DFT results

When C15 ZrMo2 ((001) in-plane biaxial strain of +1.6%) is calculated with LDA, the mean atomic volume is 17.7 Å3/atom. Experimentally, unstrained ZrMo2 (Fd-3m) has a volume of 18.36 Å³/atom (diffraction).